{"formula": "Y₃Co₂Sn₄", "sg": "P6̄", "xc": "AM05", "electronic density of states near the Fermi level (within about 0.2 eV) [states/eV per atom]": 0.356}
{"formula": "MnPd2Li", "sg": "Fm-3m", "xc": "DFT (PBEsol)", "electronic density of states near the Fermi level (within about 0.2 eV) [states/eV per atom]": 0.290, "mean Fermi speed [10⁵ m/s]": 6.489, "spin polarisation near the Fermi level [%]": -5.69, "G_Hill [GPa]": 49.68, "E_Hill [GPa]": 131.3, "elastic constant C11 [GPa]": 159.7}
{"formula": "La6CoSn2", "sg": "P-62m", "case": "+1.5% biaxial strain in the (0001) plane, other dimensions held", "xc": "r2SCAN+rVV10", "electronic density of states near the Fermi level (within about 0.2 eV) [states/eV per atom]": 1.266, "energy relative to the unstrained structure [meV per atom]": 4.780, "average in-plane normal stress (+ tensile, − compressive) [GPa]": 1.609}
{"formula": "TaMoAsBi", "sg": "Imm2", "xc": "optPBE-vdW", "electronic density of states near the Fermi level (within about 0.2 eV) [states/eV per atom]": 0.771, "mean Fermi speed [10⁵ m/s]": 3.442}
{"formula": "SrCuBi", "sg": "P6̄m2", "xc": "DFT (PBEsol)", "electronic density of states near the Fermi level (within about 0.2 eV) [states/eV per atom]": 0.281, "mean Fermi speed [10⁵ m/s]": 3.883, "G_Hill [GPa]": 27.59, "E_Hill [GPa]": 69.34, "elastic constant C11 [GPa]": 107.5, "elastic constant C12 [GPa]": 46.21}
{"formula": "CdHg₂Te₃", "sg": "P3̄m1", "xc": "DFT (r2SCAN)", "remark": "doubtful", "electronic density of states near the Fermi level (within about 0.2 eV) [states/eV per atom]": 0.503}
{"formula": "MnAs₂O₆", "sg": "P3̄1m", "case": "same cell size and shape as MnSb₂O₆", "xc": "DFT (PBEsol)", "electronic density of states near the Fermi level (within about 0.2 eV) [states/eV per atom]": 0.110, "spin polarisation near the Fermi level [%]": 96.00, "maximum site-projected spin moment [μB]": 4.511}
{"formula": "HfRhPtZn", "sg": "I4̄m2", "xc": "rSCAN", "electronic density of states near the Fermi level (within about 0.2 eV) [states/eV per atom]": 0.268, "mean Fermi speed [10⁵ m/s]": 7.715}
{"formula": "TiNiCu₂", "sg": "P2₁/m", "case": "+1% equibiaxial strain in (001)", "xc": "DFT (r2SCAN)", "electronic density of states near the Fermi level (within about 0.2 eV) [states/eV per atom]": 0.595, "energy relative to the unstrained structure [meV per atom]": 2.101, "average in-plane normal stress (+ tensile, − compressive) [GPa]": 2.707}
{"formula": "TaPtS₄", "sg": "P2/m", "xc": "r2SCAN+D3(BJ)", "electronic density of states near the Fermi level (within about 0.2 eV) [states/eV per atom]": 0.530}
{"formula": "PdNi₃GeSi₃", "sg": "R3", "xc": "DFT (r2SCAN)", "electronic density of states near the Fermi level (within about 0.2 eV) [states/eV per atom]": 0.339}
{"formula": "FeS (iron(II) sulfide)", "sg": "P6̄m2", "expt.": "FeS (P-62c): ordered moment = 3.21 μB (for Fe)", "xc": "hybrid DFT (HSE06)", "remark": "not the ground state", "electronic density of states near the Fermi level (within about 0.2 eV) [states/eV per atom]": 0.181, "spin polarisation near the Fermi level [%]": 0.71, "maximum site-projected spin moment [μB]": 3.486}
{"formula": "RuPt₂AgAl₄", "sg": "Pmmm", "xc": "DFT-LDA", "electronic density of states near the Fermi level (within about 0.2 eV) [states/eV per atom]": 0.317}
{"formula": "ZrNbV₂Ge₂", "sg": "P4mm", "xc": "DFT (PBEsol)", "electronic density of states near the Fermi level (within about 0.2 eV) [states/eV per atom]": 0.453}
{"formula": "hexagonal titanium diboride", "case": "shear strain of +1.12% between the [11̄00] and [112̄0] directions", "xc": "DFT (PBEsol)", "electronic density of states near the Fermi level (within about 0.2 eV) [states/eV per atom]": 0.130, "energy relative to the unstrained structure [meV per atom]": 0.998, "shear stress τ [GPa]": 3.396}
{"formula": "VTaSiC₃", "sg": "P3m1", "case": "under uniaxial strain of -1% in the [11̄00] direction", "xc": "hybrid DFT (HSE06)", "electronic density of states near the Fermi level (within about 0.2 eV) [states/eV per atom]": 0.320}
{"formula": "MgLaNi₂Sb₂", "sg": "P3̄m1", "xc": "DFT (PBEsol)", "electronic density of states near the Fermi level (within about 0.2 eV) [states/eV per atom]": 0.514}
{"formula": "fcc iron", "case": "under uniaxial strain of -0.5% in the [110] direction", "expt.": "unstrained Fe (fcc, Fm-3m): ordered moment = 0.7 μB (for Fe, metastable fcc phase)", "xc": "MS-B86bl", "electronic density of states near the Fermi level (within about 0.2 eV) [states/eV per atom]": 0.909, "mean Fermi speed [10⁵ m/s]": 4.040, "spin polarisation near the Fermi level [%]": -59.59, "maximum site-projected spin moment [μB]": 2.666, "energy relative to the unstrained structure [meV per atom]": -25.71, "longitudinal stress in uniaxial tension (+) or compression (−) [GPa]": 8.423}
{"formula": "BaCdZnBi₂", "sg": "Cmc2₁", "xc": "DFT (PBEsol)", "electronic density of states near the Fermi level (within about 0.2 eV) [states/eV per atom]": 0.261}
{"formula": "Ag4InGa5", "sg": "Cm", "xc": "SOGGA", "electronic density of states near the Fermi level (within about 0.2 eV) [states/eV per atom]": 0.325}
{"formula": "Ba₂Cd₂As₂O", "sg": "I4/mmm", "xc": "DFT-LDA", "electronic density of states near the Fermi level (within about 0.2 eV) [states/eV per atom]": 0.118}
{"formula": "Cu₄In₃Sn₂Sb", "sg": "P3m1", "xc": "DFT-LDA", "electronic density of states near the Fermi level (within about 0.2 eV) [states/eV per atom]": 0.355}
{"formula": "FeCo2Rh", "sg": "I-4m2", "xc": "hybrid DFT (HSE06)", "electronic density of states near the Fermi level (within about 0.2 eV) [states/eV per atom]": 0.341, "spin polarisation near the Fermi level [%]": -36.10, "maximum site-projected spin moment [μB]": 3.343}
{"formula": "Sc₄PSe₃", "sg": "I4/mmm", "case": "same cell size and shape as Sc₄AsSe₃", "xc": "HSE12s+SOC", "electronic density of states near the Fermi level (within about 0.2 eV) [states/eV per atom]": 0.344}
{"formula": "Ce₃Co₂Zn₂", "sg": "C2/m", "case": "same cell size and shape as La₃Co₂Zn₂", "xc": "DFT (PBEsol)", "remark": "doubtful", "electronic density of states near the Fermi level (within about 0.2 eV) [states/eV per atom]": 2.203}
{"formula": "NbTiMoCo", "sg": "P4mm", "case": "same cell size and shape as HfTiMoCo", "xc": "TASK", "electronic density of states near the Fermi level (within about 0.2 eV) [states/eV per atom]": 0.735, "mean Fermi speed [10⁵ m/s]": 2.624}
{"formula": "Ba4Ni", "sg": "Fdd2", "case": "+2% biaxial strain in the (001) plane, other dimensions held", "xc": "GAM", "electronic density of states near the Fermi level (within about 0.2 eV) [states/eV per atom]": 0.951, "energy relative to the unstrained structure [meV per atom]": 2.957, "average in-plane normal stress (+ tensile, − compressive) [GPa]": 0.546}
{"formula": "TiNb₂Al", "sg": "P4₂/mmc", "xc": "AM05", "electronic density of states near the Fermi level (within about 0.2 eV) [states/eV per atom]": 1.361}
{"formula": "Co₄Al₃Ge", "sg": "Pmmm", "case": "under uniaxial strain of -3% in the [001] direction", "xc": "WC", "electronic density of states near the Fermi level (within about 0.2 eV) [states/eV per atom]": 0.500, "maximum site-projected spin moment [μB]": 0.000, "energy relative to the unstrained structure [meV per atom]": 1.547, "longitudinal stress in uniaxial tension (+) or compression (−) [GPa]": -2.336}
{"formula": "Mn₄PdPt", "sg": "Amm2", "xc": "TASK", "electronic density of states near the Fermi level (within about 0.2 eV) [states/eV per atom]": 0.349, "spin polarisation near the Fermi level [%]": -27.10, "maximum site-projected spin moment [μB]": 3.763}
{"formula": "La2Li3AlPb4", "sg": "P-4m2", "xc": "SCAN+rVV10", "electronic density of states near the Fermi level (within about 0.2 eV) [states/eV per atom]": 0.117}
{"formula": "W₂IrPt", "sg": "Pmmm", "xc": "LAK", "electronic density of states near the Fermi level (within about 0.2 eV) [states/eV per atom]": 0.509, "mean Fermi speed [10⁵ m/s]": 5.066}